Simulation summary

| Compound | Space group | Case | Method | Remark | Result | measured |
|---|---|---|---|---|---|---|
| Mg3Cd4HgSe8 | Pm | +1% biaxial strain in the (010) plane | DFT (LDA) | - | calculated E_g^dir 0.656 eV | - |
| CaZn2 | P6/mmm, no. 191 | +2% biaxial (0001) strain at constant perpendicular cell length | PBE+D3(BJ) | - | density of states within about 0.2 eV of the Fermi energy 0.683 states/eV per atom; average electron speed at the Fermi level 5.957 10⁵ m/s | - |
| MnVO4 | Cmcm, no. 63 | uniaxial strain ∥ [100]: +1.5% | DFT (LDA) | - | density of states within about 0.4 eV of the Fermi energy 0.426 states/eV per atom; electron spin polarization in an energy window around E_F -69.86 %; largest local magnetic moment (spin contribution) 1.943 μ_B; strain energy E_s 1.284 meV/atom; uniaxial normal stress (compression negative) 2.669 GPa | - |
| Fe8Co5Pd3 | Cmm2, no. 35 | - | EAM (force field) | doubtful: it relaxed to a cell whose proportions differ from the given one's by over 8% | minimum optical phonon frequency ω_min at the Γ point (imaginary modes negative) 55.87 1/cm | - |
| hexagonal Ni2Si | - | - | DFT-PBEsol | - | formation enthalpy -0.59 eV per atom | Ni2Si (anti-PbCl2 type, low-temperature form, Pnma): formation enthalpy -132 kJ/mol (298 K) |
| AgCuO | Cmme, no. 67 | - | hybrid DFT (HSE06) | doubtful: the step to a band edge, which was taken from another method's bands, may not hold here | calculated energy band gap 1.52 eV | - |
| Hf3Cu4Ge2 | P-62m | - | DFT (LDA) | - | density of states within about 0.2 eV of the Fermi energy 0.315 states/eV per atom | - |
| CSn3O8 | R3m, no. 160 | at the lattice parameters of CTi3O8 | HSEsol | - | calculated energy band gap 2.37 eV | - |
| Pb2ZrTiO6 | Pmm2, no. 25 | - | DFT-PBE | - | volume per atom 14.4 Å^3/atom | - |
| ordered In0.25Ga0.75S | P3m1, no. 156 | uniaxial strain ∥ [1-100]: -1.5% | DFT (LDA) | - | volume per atom 21.3 Å^3/atom | - |
| TaS2 | - | 2D sheet | DFT (r2SCAN) | - | WF 6.04 eV | - |
| Cd2MnTe3 | Cm, no. 8 | uniaxial strain ∥ [010]: +3% | DFT (LDA) | - | magnetic moment per atom 0.00 μB per atom | - |
| ordered Al0.75In0.25 | Pm-3m, no. 221 | +0.75% (111) biaxial strain | MACE-MPA-0 (machine-learned potential) | - | strain energy E_s 0.382 meV/atom; average in-plane stress (tensile positive) 0.416 GPa | - |
| ScGaO3 | P6_3/mmc, no. 194 | uniaxial strain ∥ [0001]: -1% | DFT-PBEsol | - | mean transverse strain ε_trans 0.325 % | - |
| bcc Co | - | - | DFT-PBEsol | - | volume per atom 10.7 Å^3/atom | Co (Fm-3m): volume 11.13 Å³/atom (diffraction) |
| B2 NiAl | Pm-3m | - | DFT-PBE | - | cell length a 2.893 angstrom; theoretical density 5.879 g/cm3; mean nearest-neighbour distance 2.505 angstrom | a = 2.887 Å (B2 (CsCl type), stoichiometric), density 5.9 g/cm³ (298 K) |